As2 Ca3 Lu3 P1 S3 (Cm, monoclinic) / r²SCAN / volume: 23.0 Å³/atom
NiWSb2 (P63/mmc) / PET-OMat-S (machine-learned potential) (remark: without LO-TO splitting) / highest zone-center phonon frequency: 209 cm-1
Zn2SbTi3O8 (R-3m), +1% biaxial strain in the (10-10) plane / MACE-MPA-0 (machine-learned potential) / energy relative to the unstrained cell: 1.319 meV/atom / mean in-plane stress, positive in tension: 1.755 GPa
Sc5GaAs6 (P4/mmm) / r²SCAN / density of states within about 0.4 eV of the Fermi level: 0.207 states/eV per atom
O3 Sn1 Zn1 (R32, rhombohedral) / HSE / calculated smallest direct gap: 3.173 eV / hole mass (harmonic mean over directions): 1.721 m_e; vs experiment: O3 Sn1 Zn1 (R-3): optical gap = 3.7 eV (at an unstated temperature, by optical absorption)
Mo2TiSiC4 (P3m1) / PET-MAD-S 1.6 (machine-learned potential) / bulk modulus: 194 GPa
Cr1 P1 Pd1 (P6̄2m, hexagonal), spins 120° order / HSE / net magnetic moment: 0.00 μB/atom
Cs2 Ni1 O6 Te1 (P3̄m1, trigonal), at 8 GPa / PET-MAD-S 1.6 (machine-learned potential) / volume: 15.5 Å³/atom